Simulation summary

1. ordered ZrI₁.₂₅Br₀.₇₅ (Pm): HSEsol volume per atom 30.1 Å³/atom
2. CdZnS2 (I-42d): DD-RSH-CAM with spin-orbit coupling computed band gap Eg 3.20 eV
3. LiAuS2 (P42/mmc): r²SCAN volume per atom 20.2 Å³/atom
4. Nb₄Rh₅As₅ (niobium rhodium arsenide) (I-4): HSE06 computed band gap Eg 1.47 eV
5. RbBa2LaTe4 (P21/m): r²SCAN+rVV10 volumetric mass density 5.01 g/cm^3, E_hull (compound itself excluded from the hull) 58 meV atom⁻¹, E_coh per atom 4.31 eV/atom
6. Cr₂SiO₄ (Fddd): PBE+U net spin moment 0.00 μ_B/atom
7. AgS₂Cl₆ (P-1): r²SCAN+rVV10 computed band gap Eg 0.33 eV
8. Ca₂CuO₃ (calcium copper oxide) (Immm): r²SCAN+rVV10 volumetric mass density 4.32 g/cm^3, E_hull (compound itself excluded from the hull) -6 meV atom⁻¹, E_coh per atom 5.32 eV/atom [experiment: density = 4.21 g/cm³ (single crystal, X-ray density)]
9. intermetallic MnFe₂OsPt₂ (P4/mmm): PBE volume per atom 13.8 Å³/atom
10. Mn₃AsS₂ (Cmcm): r²SCAN maximum atomic magnetic moment μ_max 4.08 μ_B, μ0M 0.00 T, absolute DOS spin polarization at EF 0.0 %, FM stabilisation energy against the most favourable competing order -94 meV per magnetic atom
11. AlTaO₄ (aluminum tantalum oxide) (P2/c): PBE volumetric mass density 7.29 g/cm^3, E_hull (compound itself excluded from the hull) 28 meV atom⁻¹, E_coh per atom 6.91 eV/atom [experiment: AlTaO4 (alumotantite, Pbcn): density = 7.47 g/cm³]
12. Cr₂IrB₂ (chromium iridium boride) (Pnnm): r²SCAN maximum atomic magnetic moment μ_max 2.40 μ_B, μ0M 0.00 T, absolute DOS spin polarization at EF 0.0 %
13. intermetallic MnPdHg₈ (I4mm): r²SCAN volume per atom 24.4 Å³/atom
14. Rb2CuTaSe4 (Fddd): r²SCAN volumetric mass density 4.82 g/cm^3, E_hull (compound itself excluded from the hull) 8 meV atom⁻¹
15. UPtAs (uranium platinum arsenide) (P-3m1): r²SCAN maximum atomic magnetic moment μ_max 2.55 μ_B, μ0M 0.00 T, absolute DOS spin polarization at EF 0.0 %, FM stabilisation energy against the most favourable competing order -15.3 meV per magnetic atom
16. Ti₄P₃ (titanium phosphide) (I-43d): r²SCAN volume per atom 14.5 Å³/atom [experiment: volume = 14.65 Å³/atom (diffraction)]
17. RbCdSb (rubidium cadmium antimonide) (P4/nmm): HSE06 computed band gap Eg 0.14 eV
18. Cs₃Ni₂I₇ (cesium nickel iodide) (I4/mmm): r²SCAN+U volumetric mass density 4.81 g/cm^3, E_hull (compound itself excluded from the hull) 57 meV atom⁻¹
19. intermetallic CsPb (Pm-3m): PBE volume per atom 64.9 Å³/atom
20. WN (tungsten nitride) (R-3m): PBE volume per atom 15.9 Å³/atom [experiment: WN (P-6m2): volume = 10.23 Å³/atom (diffraction)]
21. La₂MgNiO₆ (lanthanum magnesium nickel oxide) (R-3): r²SCAN+U volumetric mass density 6.65 g/cm^3, E_hull (compound itself excluded from the hull) -9 meV atom⁻¹
22. PbRu2O6 (P-31m): r²SCAN net spin moment 0.00 μ_B/atom
23. LiBrF₆ (Fm-3m): HSE06 computed band gap Eg 4.99 eV
24. Ca₂NbWO₆ (calcium niobium tungsten oxide) (P2₁/c): r²SCAN volume per atom 12.1 Å³/atom